Computed values

| Formula | Symmetry | Case | Method | Remark | Theoretical band gap [eV] | observed |
|---|---|---|---|---|---|---|
| orthorhombic gallium niobate | Pnc2, No. 30 | (010)-oriented surface, 9.3 Å thin film | DFT (LDA) | - | 3.23 | - |
| orthorhombic Ru<sub>6</sub>NbTi<sub>5</sub> | Immm, No. 71 | (001)-oriented surface, 13.0 Å thin film | DFT-HSE06 | - | 0.00 | - |
| KAgSe | P4/nmm | (100) surface, 8.9 Å film | HSEsol | - | 1.45 | - |
| tetragonal Al<sub>2</sub>AuZr<sub>2</sub> | P4/mbm, No. 127 | - | DFT-r2SCAN | - | 0.00 | - |
| cubic Tl<sub>2</sub>PdCl<sub>6</sub> | Fm-3m, No. 225 | - | DFT-r2SCAN | - | 1.21 | - |
| monoclinic Sn<sub>2</sub>Au<sub>2</sub>Pd | C2/c, No. 15 | - | DFT-HSE06 | - | 0.00 | - |
| tetragonal VTaO<sub>5</sub> | P4/n, No. 85 | (100)-oriented surface, 10.2 Å thin film | sX-LDA | doubtful: the cell's symmetry or starting geometry may have kept it from a lower structure | 2.55 | - |
| tetragonal CuAuZr | I4mm, No. 107 | - | DFT-HSE06 | - | 0.00 | - |
| tetragonal PbCa<sub>4</sub>Te<sub>5</sub> | I4/mmm, No. 139 | (100)-oriented surface, 9.0 Å thin film | DFT-PBEsol | - | 1.27 | - |
| orthorhombic Au<sub>2</sub>K<sub>2</sub>Cs | Cmc2<sub>1</sub>, No. 36 | (100)-oriented surface, 10.3 Å thin film | DFT-HSE06 | - | 0.00 | - |
| tetragonal Li<sub>3</sub>Y<sub>2</sub>La | P4/mmm, No. 123 | - | DFT-PBEsol | - | 0.00 | - |
| wolframite-type magnesium molybdate | - | (001)-oriented surface, 4.9 Å thin film | DFT (LDA) | - | 3.76 | bulk MgMoO4 (C2/m): band gap 4.97 eV (single crystal, optical absorption edge) |
| monoclinic Al<sub>3</sub>Mn<sub>2</sub>Si<sub>2</sub> | Cm, No. 8 | (010)-oriented surface, 7.5 Å thin film | vdW-DF-cx | - | 0.00 | - |
| MgNbFeNi | F-43m | - | LDA (VWN) | - | 0.00 | - |
| orthorhombic NiSi<sub>2</sub>P<sub>3</sub> | Imm2, No. 44 | (100)-oriented surface, 3.5 Å thin film | DFT-r2SCAN | - | 0.00 | - |
| trigonal Ti<sub>2</sub>ZrTe<sub>6</sub> | P-31m, No. 162 | - | M06-SX | - | 0.00 | - |
| orthorhombic PdNb<sub>2</sub> | Fmmm, No. 69 | (100)-oriented surface, 3.6 Å thin film | HISS+SOC | - | 0.00 | - |
| RbCdInCl6 | P312 | (11-20) surface, 13.3 Å film | DFT-HSE06 | - | 4.67 | - |
| CsSr2BiO5 | Immm | - | DFT (LDA) | - | 1.16 | - |
| cobalt | - | film with its surfaces parallel to the (0001) planes, ~10 Å thick, outermost Co replaced by Rh | HISS | - | 0.00 | - |
| hexagonal Ga<sub>3</sub>PdRh<sub>2</sub>Sc<sub>3</sub> | P-62m, No. 189 | (10-10)-oriented surface, 18.6 Å thin film | DFT-HSE06 | - | 0.00 | - |
| Ruddlesden–Popper Sr3Ti2O7 | I4/mmm | - | evGW0@PBEsol | - | 4.35 | band gap 3.2 eV (layered perovskite) |
| orthorhombic CoBaSi<sub>2</sub> | Pmmn, No. 59 | (100)-oriented surface, 5.8 Å thin film | DFT-HSE06 | - | 0.00 | - |
| orthorhombic IrRuLaAsP | C222<sub>1</sub>, No. 20 | - | DFT-HSE06 | - | 0.00 | - |